Calculated properties

Q: What does DFT (r2SCAN) give for the titanium indium antimonide Ti6InSb2 (P-62m, No. 189)?
A: The density is 6.284 g/cm³, the mean distance to the nearest neighbour is 2.747 Å, the lattice constant a is 7.265 Å, the lattice constant c is 3.732 Å and the mean distance from the In site to its 9 nearest neighbours is 2.755 Å.

Task: estimate the DFT (r2SCAN) result for Au4Se4Br3F (P1, No. 1).
Answer: density 6.648 g/cm³, mean distance to the nearest neighbour 2.348 Å, lattice constant a 6.046 Å, lattice constant b 7.420 Å, lattice constant c 8.021 Å and mean distance from the F site to its first shell of neighbours 1.979 Å

Task: estimate the DFT (r2SCAN) result for the cesium potassium lithium antimonide Cs3K2LiSb2 (R-3m, No. 166).
Answer: density 3.596 g/cm³, mean distance to the nearest neighbour 3.329 Å, lattice constant a 6.278 Å, lattice constant c 29.52 Å and mean distance from the Li site to its 2 nearest neighbours 2.638 Å

Q: What does DFT (r2SCAN) give for the yttrium niobium oxide YNbO4 (P2/c, No. 13)?
A: The density is 5.569 g/cm³, the mean distance to the nearest neighbour is 1.968 Å, the lattice constant a is 5.106 Å, the lattice constant b is 5.430 Å, the lattice constant c is 5.313 Å and the β of the conventional cell is 95.66 °.
When YNbO4 (C2/c) is measured, the density is 5.52 g/cm³.

Task: estimate the DFT (r2SCAN) result for Zr3N2 (R-3m).
Answer: density 6.882 g/cm³, mean distance to the nearest neighbour 2.297 Å, lattice constant a 3.264 Å, lattice constant c 23.66 Å and mean distance from the Zr site to its first shell of neighbours 2.298 Å

Task: estimate the hybrid DFT (HSE06) result for Cd3In3P3Se2S (Cm).
Answer: density 5.007 g/cm³, mean distance to the nearest neighbour 2.564 Å, lattice constant a 7.291 Å, lattice constant b 12.63 Å, lattice constant c 7.360 Å and β of the conventional cell 109.3 °

Q: What does DFT (r2SCAN) give for Ti2Cr3Mo intermetallic (R-3m, No. 166)?
A: The density is 6.810 g/cm³, the mean distance to the nearest neighbour is 2.596 Å, the lattice constant a is 4.894 Å, the lattice constant c is 12.26 Å, the mean distance from Cr to its 6 nearest neighbours is 2.460 Å and the mean distance from Mo to its 6 nearest neighbours is 2.484 Å.

Task: estimate the DFT (r2SCAN) result for the cesium sodium arsenide CsNa2As (R3m, No. 160).
Answer: density 2.839 g/cm³, mean distance to the nearest neighbour 3.103 Å, lattice constant a 5.095 Å, lattice constant c 19.81 Å and mean distance from the As site to its 6 nearest neighbours 2.987 Å

Q: What does DFT (r2SCAN) give for CaN2 (I4/mmm)?
A: The density is 2.980 g/cm³, the mean distance to the nearest neighbour is 1.614 Å, the lattice constant a is 3.572 Å, the lattice constant c is 5.947 Å and the mean distance from the Ca site to its 10 nearest neighbours is 2.551 Å.
In experiments on it, a = 3.575, c = 5.984 Å (298 K, powder X-ray diffraction).

Task: estimate the DFT (r2SCAN) result for the cadmium aluminum oxide CdAl2O4 (Pnma, No. 62).
Answer: density 5.816 g/cm³, mean distance to the nearest neighbour 1.971 Å, lattice constant a 8.910 Å, lattice constant b 2.852 Å, lattice constant c 10.35 Å and mean distance from the Cd site to its 8 nearest neighbours 2.395 Å

Q: What does DFT (r2SCAN) give for NiGaAs (P4/nmm)?
A: The density is 7.440 g/cm³, the mean distance to the nearest neighbour is 2.501 Å, the lattice constant a is 4.091 Å, the lattice constant c is 5.423 Å and the mean distance from the Ga site to its 10 nearest neighbours is 2.710 Å.

Q: What does r2SCAN+D3(BJ) give for TiZrHfTe5S (P1, No. 1)?
A: The density is 6.342 g/cm³, the mean distance to the nearest neighbour is 2.662 Å, the lattice constant a is 6.660 Å, the lattice constant b is 6.683 Å, the lattice constant c is 6.698 Å and the mean distance from S to its 3 nearest neighbours is 2.501 Å.